Computed values

Q: What does HSE06 give for the (001) Co₂Pt₄Ni₃ surface (space group #12) (12.8 Å thick layer)?
A: The calculated electronic band gap is 0.00 eV.

Task: estimate the LDA result for the (101̄0) Al₅Si surface (space group #189) (16.9 Å thick layer).
Answer: calculated electronic band gap 0.00 eV

Q: What does RS-DDH give for ordered KHf₀.₅Zr₀.₅O₃ (space group #8)?
A: The calculated electronic band gap is 6.17 eV.

Q: What does HSE06 give for SrCa₂V₂O₈ (space group #12)?
A: The calculated electronic band gap is 5.16 eV.

Task: estimate the r2SCAN result for the (100) surface plane of cerium disulfide (CeS₂) (space group #129) (8.0 Å thick layer).
Answer: calculated electronic band gap 0.37 eV

Task: estimate the HSEsol result for the (001) surface of Ta2Nb9 (space group C2/m) (12.4 Å film).
Answer: calculated electronic band gap 0.00 eV

Task: estimate the HISS result for the (111) Co₈N surface (space group #225) (8.2 Å thick layer).
Answer: calculated electronic band gap 0.00 eV

Task: estimate the r2SCAN result for the (112̄0) CaPuO₄ surface (space group #166) (7.7 Å thick layer).
Answer: calculated electronic band gap 0.42 eV

Q: What does HISS give for the (11-20) surface of CdZn4Se2Te3 (space group R3m) (6.3 Å film)?
A: The calculated electronic band gap is 2.90 eV.

Task: estimate the HLE16 result for Mg₃LuSc₂N₃O₃ (space group #12).
Answer: calculated electronic band gap 1.33 eV

Q: What does AM05 give for the (010) Mg₂GaGe surface (space group #11) (7.9 Å thick layer)?
A: The calculated electronic band gap is 0.00 eV.

Task: estimate the HSE03 result for the (100) ordered PdGe₀.₅Si₀.₅ surface (space group #4) (14.8 Å thick layer).
Answer: calculated electronic band gap 0.00 eV

Task: estimate the r2SCAN+SOC result for LaPdGe₂ (space group #63).
Answer: calculated electronic band gap 0.00 eV

Q: What does HSEsol give for a nanosheet of Li₂HfBr₆ (space group #162) (1 monolayer)?
A: The calculated electronic band gap is 4.45 eV.

Q: What does HSE06 give for MgCu₂O₃ (space group #59)?
A: The calculated electronic band gap is 0.00 eV.
In experiments on it, the band gap is 1.0 eV.

Q: What does r2SCAN+rVV10 give for the (100) BaMnAs₂O₈ surface (space group #12) (4.0 Å thick layer) (remark: not the ground state; doubtful: the gap is so narrow that the bands may be crossed or inverted)?
A: The calculated electronic band gap is 0.05 eV.